## ZrRh [Pm-3m]
PBE results
V/N: 17.9 A^3/atom
measured: volume 17.89 Å³/atom (diffraction)

## VOCl [Pmmn, orthorhombic], (001)-plane biaxial strain: -0.8%
rev-vdW-DF2 results
DOS within ~0.2 eV of EF: 0.796 states/eV per atom
spin polarization near EF: 100 %
maximum spin magnetic moment on a single atom: 1.869 μB
strain energy per atom: 1.073 meV per atom
half-trace of the in-plane stress tensor (compression negative): -1.352 GPa
measured: unstrained VOCl (orthorhombic, Pmmn): ordered moment 1.48 μB (for V, 4 K)

## Li2Na2TeSe3 [P3m1, trigonal], under 1.5 GPa pressure
PBE results
unit cell dimension a: 4.472 Å
c lattice constant: 10.69 Å
mass density: 3.806 g/cm3
average nearest-neighbor distance: 2.718 Å
d_min(Na–first shell): 2.849 Å
largest Na–ligand distance in the first coordination shell: 2.988 Å

## ordered Hf0.5Zr0.5N [P-6m2, hexagonal], (0001)-plane biaxial strain: -1.2%
PBEsol results
V/N: 11.4 A^3/atom

## Zn2CdMgO4 [P1, triclinic], P1-ordered, unlike-pair fraction 73%
SevenNet-l3i5 (machine-learned potential) results
bulk modulus K: 114 GPa

## LaKO2 [R-3m, rhombohedral]
PBE+D3 results
V/N: 18.6 A^3/atom
measured: volume 18.49 Å³/atom (diffraction)

## ZrS [P4/nmm, tetragonal], (001)-plane biaxial strain: -2.25%
revPBE results
remark: doubtful
strain energy per atom: 14.46 meV per atom

## ordered AlAs0.5Sb0.5 [P-4m2, tetragonal]
PBEsol results
bulk modulus K: 62 GPa

## Pb3Cd3S2Se4 [P4mm], +0.8% biaxial strain in the (110) plane
PBE results
strain energy per atom: 1.011 meV per atom
half-trace of the in-plane stress tensor (compression negative): 0.882 GPa

## ordered WS1.5Te0.5 [P3m1, trigonal], uniaxial strain ∥ [1-100]: -3.6%
revPBE results
theoretical energy band gap: 0.64 eV

## Li3As2SbO6 [C2/m, monoclinic]
PBE results
mass density: 4.447 g/cm3
average nearest-neighbor distance: 2.044 Å
unit cell dimension a: 5.667 Å
b-axis length: 9.881 Å
c lattice constant: 5.351 Å
β angle of the conventional unit cell: 104.5 °

## wolframite-type TaScO4 [P2/c, monoclinic]
PBE0 results
theoretical direct band gap: 6.481 eV

## Ga2IrRu [P4/mmm, tetragonal], at the lattice parameters of RuNiGa2
LDA results
average nearest-neighbor distance: 2.513 Å
average distance from the Ir site to its 14 nearest neighbors: 2.707 Å

## Al2In2PAs3 [Pm, monoclinic]
optB88-vdW results
CBM effective mass: 0.08 m0

## Pt4CrTi [P63/mmc, hexagonal]
PBE results
net spin moment: 0.00 μB/atom

## Al9Ir2 [P21/c, monoclinic]
PBE results
ΔEf: -0.52 eV atom⁻¹